{"compound": "ZnGa2Se2Te2", "space_group": "P1", "method": "LDA", "volume [Å³/atom]": 26.0}
{"compound": "ordered PbSe0.25Te0.75", "space_group": "P4/mmm", "system": "biaxially strained by -3% in the (110) plane", "method": "HSE06", "volume [Å³/atom]": 31.5}
{"compound": "beryllium telluride", "space_group": "P4/nmm", "method": "PET-MAD-S 1.6+D3(BJ) (machine-learned potential)", "volume [Å³/atom]": 23.7}
{"compound": "AgNi2AlO4", "space_group": "I-42m", "system": "biaxially strained by +2.4% in the (110) plane", "method": "LDA+U", "remark": "doubtful: the cell isn't fully relaxed", "volume [Å³/atom]": 11.3}
{"compound": "Nb2PdSi2", "space_group": "Immm", "system": "+0.75% uniaxial strain along [100]", "method": "r2SCAN+rVV10", "volume [Å³/atom]": 15.2}
{"compound": "IrAuSn4", "space_group": "P4/mmm", "method": "r2SCAN", "volume [Å³/atom]": 23.2}
{"compound": "VRu3", "space_group": "P6_3/mmc", "method": "r2SCAN", "volume [Å³/atom]": 13.4}
{"compound": "Pb2MgS3", "space_group": "P-3m1", "method": "rev-vdW-DF2", "volume [Å³/atom]": 23.4}
{"compound": "TlSbF6", "space_group": "R-3m", "method": "PBEsol", "volume [Å³/atom]": 17.0}
{"compound": "Al6TeO12", "space_group": "R-3", "method": "PBEsol", "volume [Å³/atom]": 9.1}
{"compound": "ScNi4Au", "space_group": "F-43m", "system": "uniaxial [111] strain of +2.4%", "method": "PBEsol", "volume [Å³/atom]": 12.8}
{"compound": "BiSb3O8", "space_group": "C2", "system": "biaxially strained by +2% in the (001) plane", "method": "PBEsol", "volume [Å³/atom]": 13.2}
{"compound": "BeZn3S4", "space_group": "I-42m", "method": "PET-OMat-S+D3(BJ) (machine-learned potential)", "volume [Å³/atom]": 17.9}
{"compound": "AgCuHgSnS4", "space_group": "I-4", "method": "SCAN+rVV10", "volume [Å³/atom]": 22.5}
{"compound": "GeZr2TiO8", "space_group": "Cmm2", "method": "MACE-MPA-0 (machine-learned potential)", "volume [Å³/atom]": 11.7}
{"compound": "CaNbB4", "space_group": "P6/mmm", "method": "SevenNet-0 (machine-learned potential)", "volume [Å³/atom]": 10.4}
{"compound": "CsC2N2Br", "space_group": "R-3m", "method": "HSE06", "volume [Å³/atom]": 34.7}
{"compound": "Ce3Tl3Se2STe3", "space_group": "Cm", "method": "PBEsol", "volume [Å³/atom]": 31.6}
{"compound": "SrBr2", "space_group": "P42/mnm", "method": "SevenNet-0 (machine-learned potential)", "volume [Å³/atom]": 40.2, "observed": "SrBr2 (P4/n): volume = 32.08 Å³/atom (diffraction)"}
{"compound": "ordered In0.25Al0.75N", "space_group": "P3m1", "system": "uniaxial [0001] strain of +3%", "method": "r2SCAN", "volume [Å³/atom]": 11.8}
{"compound": "LiNbO3-type zinc metatitanate", "system": "biaxially strained by +3% in the (0001) plane", "method": "PBEsol", "volume [Å³/atom]": 10.5}
{"compound": "Cs2AgF5", "space_group": "P4/mmm", "method": "HSE06", "volume [Å³/atom]": 23.4}
{"compound": "Cu3Sc3SiSe8", "space_group": "P-4", "method": "optPBE-vdW", "volume [Å³/atom]": 25.5}
{"compound": "tantalum disilicide", "space_group": "P4/nmm", "method": "PBEsol", "volume [Å³/atom]": 15.2, "observed": "TaSi2 (P6422): volume = 14.47 Å³/atom (diffraction)"}
{"compound": "Ti3Se", "space_group": "Cmcm", "method": "HSEsol", "volume [Å³/atom]": 15.6}
{"compound": "ZrCoSi2", "space_group": "R-3m", "method": "MS2", "volume [Å³/atom]": 14.3}
{"compound": "L12 TiIr3", "space_group": "Pm-3m", "system": "+2% biaxial strain in the (111) plane", "method": "MS2", "volume [Å³/atom]": 14.5, "observed": "unstrained TiIr3 (Pm-3m): volume = 14.36 Å³/atom (diffraction)"}
{"compound": "ReFePd", "space_group": "P3m1", "method": "PET-OMat-S (machine-learned potential)", "remark": "not the ground state", "volume [Å³/atom]": 13.5}
{"compound": "cinnabar-type mercury selenide", "method": "LDA", "volume [Å³/atom]": 24.3, "observed": "HgSe (F-43m): volume = 28.15 Å³/atom (diffraction)"}
{"compound": "K2ScInI4Br2", "space_group": "P-1", "method": "SevenNet-l3i5 (machine-learned potential)", "volume [Å³/atom]": 42.9}
{"compound": "ordered Mg0.4Zn0.6O", "space_group": "Imm2", "method": "r2SCAN", "volume [Å³/atom]": 11.8}
{"compound": "GaAlPN", "space_group": "P-4m2", "method": "r2SCAN", "volume [Å³/atom]": 15.1}